DFT results

- ZrAgGa<sub>2</sub> in P4/mmm, tetragonal, at 6 GPa: DFT (PBEsol) lowest optical phonon at the zone centre (negative if imaginary) 105.2 cm⁻¹
- BiSb<sub>3</sub>In<sub>4</sub>O<sub>12</sub> in Pm, monoclinic: hybrid DFT (HSE06) volume 13 Å³ per atom
- scheelite-type HfSiO4 in I41/a, +2.4% biaxial strain in the (110) plane: HSE12s computed smallest direct gap 6.967 eV
- LaCu<sub>2</sub>HgSi in I4mm, tetragonal, on the lattice of LaZn2HgSi: DFT (PBEsol) lowest optical phonon at the zone centre (negative if imaginary) 46.97 cm⁻¹
- BeCd<sub>2</sub>ZnTe<sub>4</sub> in R3m, rhombohedral: DFT (r2SCAN) lowest optical phonon at the zone centre (negative if imaginary) 24.74 cm⁻¹, lattice thermal conductivity across the c axis at 300 K 4.458 W/(m K)
- LaZr<sub>3</sub> in P-6m2, hexagonal: HISS+SOC density of states within about 0.2 eV of the Fermi level 0.792 states/eV per atom, mean Fermi velocity 3.271 10⁵ m/s
- Pb<sub>2</sub>HgSTe<sub>2</sub> in P-3m1, trigonal: DFT (PBEsol) energy of formation -0.3 eV per atom
- beta-gallium(II) telluride: rVV10 lowest optical phonon at the zone centre (negative if imaginary) 17.02 cm⁻¹
- LiBSe<sub>2</sub> in I-42d, tetragonal: WC computed smallest direct gap 1.937 eV
- CsCuS in P63/mmc: DFT (PBEsol) bulk modulus 46 GPa
- BaSrZnAl in R3m, rhombohedral: DFT-LDA density of states within about 0.2 eV of the Fermi level 1.026 states/eV per atom, mean Fermi velocity 2.491 10⁵ m/s
- KSO4 in P-1: DFT (r2SCAN) volume 15 Å³ per atom [observed: volume 14.60 Å³/atom (diffraction)]
- TiSi<sub>3</sub>C<sub>4</sub> in Cm, monoclinic: MACE-MPA-0 (machine-learned potential) lowest optical phonon at the zone centre (negative if imaginary) 137.9 cm⁻¹
- fergusonite lutetium niobate, +2.4% uniaxial strain along [100]: DFT (PBEsol) (remark: without LO-TO splitting) top optical phonon 787 cm⁻¹
- Ag<sub>2</sub>CO<sub>3</sub> (silver(I) carbonate) in P2<sub>1</sub>/m, monoclinic, at 7.5 GPa: MACE-MPA-0 (machine-learned potential) (remark: without LO-TO splitting) top optical phonon 1473 cm⁻¹
- Ge2O3 in R-3: DFT-LDA (remark: without LO-TO splitting) top optical phonon 695 cm⁻¹
- LiC<sub>2</sub>O<sub>2</sub> in C2/m, monoclinic, +2% biaxial strain in the (010) plane: DFT (r2SCAN) computed smallest direct gap 2.950 eV
- GeSn2SiO8 in Cmm2: DFT (r2SCAN) hole mass (harmonic mean over directions) 1.517 m_e, shear modulus (Hill average) 129.3 GPa, Young's modulus (Hill average) 327.9 GPa, Poisson's ratio (Hill average) 0.268, longitudinal speed of sound in a polycrystal 8.059 km/s
- CaF2-type nickel disilicide, +2.25% shear strain between [110] and [001]: HISS density of states within about 0.2 eV of the Fermi level 0.221 states/eV per atom, mean Fermi velocity 7.648 10⁵ m/s, energy relative to the unstrained cell 0.852 meV/atom, shear stress 1.635 GPa
- HgGa<sub>4</sub>P<sub>4</sub>Se in R3m, rhombohedral, +1.5% biaxial strain in the (0001) plane: PET-MAD-S 1.6 (machine-learned potential) volume 22 Å³ per atom
- MgCaGe<sub>2</sub>P<sub>4</sub> in I-4, tetragonal: DFT (r2SCAN) density 3.028 g/cm³, mean distance to the nearest neighbour 2.409 Å, lattice constant a 6.279 Å, lattice constant c 9.279 Å, mean distance from the Ca site to its 4 nearest neighbours 2.809 Å
- MgAl<sub>2</sub>Te<sub>4</sub> in R-3m, rhombohedral: r2SCAN+D3(BJ) (remark: without LO-TO splitting) top optical phonon 408 cm⁻¹
- NaSr<sub>2</sub>SbO in P4/mmm, tetragonal: DFT (PBEsol) mean electron mass 0.12 electron masses
- CuPdP in F-43m, cubic: DFT (PBEsol) elastic Debye temperature 333.9 K
- Heusler TaRu2Al in Fm-3m: DFT (PBEsol) energy of formation -0.7 eV per atom
- open-framework silicon (Si24), -0.5% biaxial strain in the (010) plane: SevenNet-0 (machine-learned potential) (remark: without LO-TO splitting) top optical phonon 433 cm⁻¹ [observed: unstrained Si (Fd-3m): highest zone-centre phonon 520 cm⁻¹ (Raman scattering)]
- SnGe12Si3 in P3m1: r2SCAN+SOC (remark: doubtful: it includes the strain energy of another functional's geometry) energy of formation 0.0 eV per atom
- AlTlBi<sub>2</sub> in I-42d, tetragonal: SevenNet-0 (machine-learned potential) bulk modulus 29 GPa
- ScB<sub>3</sub>N<sub>4</sub> in P-4m2, tetragonal, on the lattice of AlB3N4: DFT (PBEsol) (remark: without LO-TO splitting) top optical phonon 1160 cm⁻¹
- LaLiOSe in P4/nmm, tetragonal: DD-RSH-CAM computed smallest direct gap 4.325 eV
- RhPd in R-3m, rhombohedral: HISS computed band gap 0.0 eV
- TaNi5 in F-43m, +1.2% uniaxial strain along [111]: DFT (PBEsol) density of states within about 0.2 eV of the Fermi level 0.749 states/eV per atom, energy relative to the unstrained cell 1.664 meV/atom, uniaxial stress, positive in tension 3.853 GPa